First-principles data

When ordered Cd0.2Hg0.8Se0.8Te0.2 (I-4m2) is calculated with MACE-MPA-0 (machine-learned potential), the elastic constant C44 is 20.58 GPa, the VRH Poisson's ratio is 0.342, the vL (polycrystal) is 2.831 km/s, the isotropic aggregate VS is 1.389 km/s and the Debye temperature ΘD from the average sound velocity is 146.1 K.

We ran HSE06 on Zn2BaGeSi (I4mm) and found that its volume is 21.2 A^3/atom.

We ran LDA on Zr2HfCa3Sb6 (Cm) (remark: doubtful: it includes the strain energy of another functional's geometry) and found that its formation energy referenced to the R3m phases of CaZrSb2 and CaHfSb2 is 0.031 meV per atom.

We ran r²SCAN on V2MoO8 (Cmm2) (-1% uniaxial strain along [001]) and found that its longest V bond length in the first coordination shell is 2.006 angstrom and its mean transverse normal strain is 0.118 %.

We ran PBE0-1/3+SOC on Cs3H2F (Immm) and found that its calculated energy gap is 5.09 eV.

When AlPdTi (P63/mmc) (+2% isotropic strain within the (0001) plane) is calculated with PBEsol (remark: without LO-TO splitting), the highest phonon wavenumber at q = 0 (without LO–TO splitting) is 284 1/cm.

When Cu2CdHfSe2Te2 (Fmm2) is calculated with DD-PBE0, the calculated direct band gap is 1.460 eV.

We ran r2SCAN+D3(BJ)-ATM on AlCdAgSe3 (Cm) (remark: doubtful) and found that its orientationally averaged effective hole mass (harmonic average) is 0.886 m_e.

When Ti3Se (Cmcm) is calculated with HSEsol, the calculated energy gap is 0.00 eV.

When ordered LiMg0.5Zn0.5H3 (R3) (at 3 GPa) is calculated with r2SCANh, the volume is 8.3 A^3/atom.

When Cd2BeO3 (Imm2) is calculated with HSE06, the calculated direct band gap is 1.949 eV.

When VCrRu2 (P4/mmm) is calculated with PBEsol+SOC, the magnetic moment is 0.63 Bohr magnetons per atom.

When L12 Pt3V is calculated with GAM, the density of states within about 0.2 eV of the Fermi energy is 1.230 states/eV per atom, the ⟨vF⟩ is 2.191 10⁵ m/s, the degree of spin polarisation around EF is 75.01 % and the maximum site-projected spin moment is 1.586 Bohr magnetons. In experiments on Pt3V (phase not stated), the ordered moment is 1 μB (for V, 1.7 K, atomically ordered).

We ran r²SCAN on GaNaGeO4 (I-4) and found that its lattice thermal conductivity at 300 K, averaged over x, y and z is 4.060 W/(m·K), its phonon thermal conductivity perpendicular to the c-axis at 300 K is 4.246 W/(m·K), its lattice thermal conductivity in the c direction at 300 K is 3.689 W/(m·K) and its average κL at 300 K (isotopically pure) is 4.070 W/(m·K).

When AlNaGeO4 (I-4) is calculated with r2SCAN+rVV10, the conduction-band effective mass is 0.44 m_e.

When Pt2Ni2W (C2/m) is calculated with r²SCAN, the density of states within about 0.4 eV of the Fermi energy is 0.836 states/eV per atom, the largest normal-mode wavenumber at the simulation cell's Brillouin-zone center is 220.5 1/cm and the formation energy referenced to the I4/m phases of WNi4 and WPt4 is -42.08 meV per atom.

When SiO2 (P6322) is calculated with r2SCAN+D4 (remark: without LO-TO splitting), the highest phonon wavenumber at q = 0 (without LO–TO splitting) is 1275 1/cm. In the lab, SiO2 (P42/mnm) shows a highest zone-centre phonon of 966.2 cm⁻¹ (Raman).

When In3SbS2 (Fmmm) is calculated with r²SCAN, the a-axis length is 5.888 angstrom, the lattice constant b is 5.890 angstrom, the cell length c is 17.00 angstrom, the density ρ is 5.973 g/cm³, the mean nearest-neighbour (NN) spacing is 2.721 angstrom and the S–neighbour distance averaged over the 6 closest atoms is 2.889 angstrom.

When ordered Cd0.25Zn0.75Se0.5Te0.5 (R3m) is calculated with HSE06, the ΔHf is -0.67 eV per atom.

We ran PBEsol on brownmillerite In2Ba2O5 (under uniaxial strain of -1.2% in the [100] direction) and found that its lowest optical phonon frequency at Γ (imaginary shown as negative) is 78.20 1/cm.

When γ′-AlNi3 (under uniaxial strain of +1% in the [001] direction) is calculated with r²SCAN, the volume is 11.0 A^3/atom.

We ran RPA@r2SCAN on Al2Co3Sc (P4/mmm) and found that its ΔHf is -0.41 eV per atom.

We ran PBEsol on ScTiAl4 (F-43m) (on the lattice of ScHfAl4) (remark: without LO-TO splitting) and found that its highest phonon wavenumber at q = 0 (without LO–TO splitting) is 494 1/cm.

We ran TM on La2O (P4/mmm) and found that its ΔHf is -1.97 eV per atom.